{"formula": "Ti4MoSe4", "sg": "I4/m", "xc": "r²SCAN", "shear modulus [GPa]": 58, "Young's modulus E [GPa]": 144}
{"formula": "CuGaO3", "sg": "R-3", "xc": "r2SCAN+U", "maximum local magnetic moment [μB]": 1.00, "μ_0M [T]": 0.00, "energy gain of the FM state over the most stable alternative spin configuration [meV per magnetic atom]": -4.8}
{"formula": "SrMn2P2", "sg": "I4/mmm", "xc": "r²SCAN", "thermal-conductivity-weighted median phonon mean free path at room temperature from r2SCAN BTE calculations [nm]": 17.5, "4-phonon to total scattering rate ratio for heat-carrying modes (phonon BTE, r2SCAN, 300 K) [%]": 13.8}
{"formula": "Nb2CuSi2", "sg": "P4/mbm", "case": "(210) slab", "xc": "r²SCAN", "work function [eV]": 3.86}
{"formula": "YNiAl4", "sg": "Cmcm", "case": "temperature: 300", "xc": "Boltzmann equation in PET-MAD, on a structure that the potential relaxed and DFT didn't", "remark": "without scattering by electrons; metallic, and in good metals electrons carry most of the heat; the lattice part leaves out scattering by electrons, so may be too high", "lattice thermal conductivity κ_b at room temperature from BTE calculations with an ML potential [W/(m·K)]": 5.73, "c-axis phonon thermal conductivity κ_ph at room temperature (Boltzmann transport equation, MLFF) [W/(m·K)]": 6.79}
{"formula": "ilmenite-type ZnSnO3", "xc": "HSE", "computed E_gap [eV]": 3.43, "measured": "optical gap 3.7 eV (at an unstated temperature, by optical absorption)"}
{"formula": "ZnZrNb2O8", "sg": "P2", "xc": "HSE06, of the electrons alone, at long wavelengths", "birefringence": 0.134, "refractive index (RI)": 2.168}
{"formula": "Ti6C5", "sg": "C2/m", "xc": "r²SCAN", "net magnetization [Bohr magnetons per atom]": 0.00}
{"formula": "ordered CdSe0.5S0.5", "sg": "R3m", "case": "temperature: 300", "xc": "HSE", "maximum directional lattice thermal conductivity κ_lat at room temperature (BTE with HSE06 force constants) [W/(m·K)]": 10.17, "isotopically pure mean κ_L at room temperature (HSE06, BTE) [W/(m·K)]": 10.35, "relative contribution of four-phonon processes to the scattering of heat-carrying modes at room temperature, from the Boltzmann transport equation with HSE06 [%]": 32.8, "cutoff MFP giving half of the total lattice thermal conductivity at room temperature by the BTE with the HSE06 hybrid functional [nm]": 267.9, "κ_L along a at room temperature (HSE06, BTE) [W/(m·K)]": 10.04, "BTE-calculated LTC along the b axis at room temperature using HSE06 [W/(m·K)]": 10.04}
{"formula": "K2Zn3SnP4", "sg": "Cm", "xc": "r2SCAN+rVV10", "mean atomic volume [A^3/atom]": 22.6}
{"formula": "Zr6ZnBi2", "sg": "P-62m", "xc": "r²SCAN", "r2SCAN resistivity of a square wire of width 8 nm at room temperature [uOhm cm]": 29.1}
{"formula": "SrP", "sg": "P-62m", "xc": "HSE06+D3", "computed smallest direct band-gap energy E_g,dir [eV]": 1.83, "density ρ [g/cc]": 3.66, "formation energy with respect to competing phases [meV/atom]": -10}
{"formula": "TiVN", "sg": "P31m", "case": "spin-orbit: if heavy", "xc": "isotropic Eliashberg theory in r2SCAN", "superconducting critical temperature T_c from the isotropic Eliashberg equations [K]": 0.3}
{"formula": "ordered Ba0.2Sr0.8O", "sg": "R-3m", "xc": "HSE", "computed E_gap [eV]": 4.20}
{"formula": "Sc11Cu4Al9", "sg": "Cmmm", "case": "(111) slab", "xc": "r²SCAN", "surface energy σ [J m-2]": 1.60}
{"formula": "GdY2Ni9", "sg": "R-3m", "case": "(10-11) slab", "xc": "r²SCAN", "surface energy σ [J m-2]": 1.82}